A sheet of Mo2ZrS6 (Cm) (1 layer) was studied in LDA, where its DOS within ~0.2 eV of EF equals 0.576 states/eV per atom. cesium oxide (R-3m) was studied in PBE, where its unit-cell edge length a equals 4.243 Å, its lattice parameter c equals 22.51 Å, its ρ equals 4.000 g/cm^3, its average distance from each atom to its closest neighbor equals 2.881 Å and its shortest interatomic contact equals 2.881 Å. In experiments on Cs2O (R-3m), a = 4.28 Å (C19 (CdCl2 type)) and the density is 4.65 g/cm³ (hexagonal, 298 K). Within PBE, the (10-10) facet of GaSc2N3 (P-3m1) (5.5 Å film) is found to have an EA of 3.32 eV. Within GFN1-xTB (tight binding), AlIn6P5As2 (R3m) is found to have a K0 of 63 GPa. Within mBJ, Bi substituting for Sn in cubic SrSnO3 (Pm-3m) (1 in 8) is found to have a calculated widest gap in the density of states around EF of 1.449 eV and a calculated energy gap between occupied and unoccupied states of 0.000 eV. When undoped SrSnO3 (Pnma) is measured, the band gap is 4.0 eV (approximate value). GaIn11La2Li2 (Fmm2) was studied in PBEsol, where its formation energy from the elements equals -0.32 eV per atom. The (001) surface of rock-salt TiC (Fm-3m) (12.9 Å film) was studied in WC, where its vacuum work function equals 4.58 eV. As measured, it has a work function of 3.8 eV ((001) face, experiment quoted from Oshima et al.). Within PBEsol, the (110) facet of CoWHf (Fmmm) (6.4 Å film) is found to have a DOS within ~0.2 eV of EF of 1.078 states/eV per atom. Within SevenNet-0 (machine-learned potential), the (11-20) surface of InScZnO4 (R3m) (6.8 Å film) is found to have a surface formation energy of 0.95 J/m^2. The (100) facet of Sn2Pb3SeTe4 (I4mm) (8.9 Å film) was studied in r2SCAN, where its E_vac − E_VBM equals 4.61 eV. Within PBE, the (11-20) facet of BiNbLi2O6 (R-3) (10.5 Å film) is found to have a surface formation energy of 0.85 J/m^2. Within SCAN, the (100) facet of SnSi3 (P2/m) (22.8 Å film, hydrogen-capped) (remark: doubtful: it includes the strain energy of another functional's geometry) is found to have an excess energy per unit surface area vs. the bulk and free H2 molecules of 0.211 J/m^2. Within MACE-MPA-0 (machine-learned potential), Sn_Sb in AlIn2As2Sb (P3m1) (under -1.6% of biaxial strain in the (0001) plane (on the ordered crystal's own axes), 1 in 4) is found to have a substitution energy E_sub of 0.37 eV. The (11-20) surface of In4AlN2Sb3 (R3m) (6.2 Å film) was studied in PBE, where its surface formation energy equals 0.26 J/m^2. Within HSEsol, the (010) facet of Sc2InBN4 (Cm) (8.6 Å film) (remark: doubtful: the cells may differ in a second way, such as a distortion that only some of them made, so their differences needn't come from the stated change) is found to have a calculated Eg of 2.40 eV. The (101) facet of Ru5NbTi4 (P4/m) (5.6 Å film) was studied in MACE-MPA-0 (machine-learned potential), where its surface formation energy equals 2.57 J/m^2.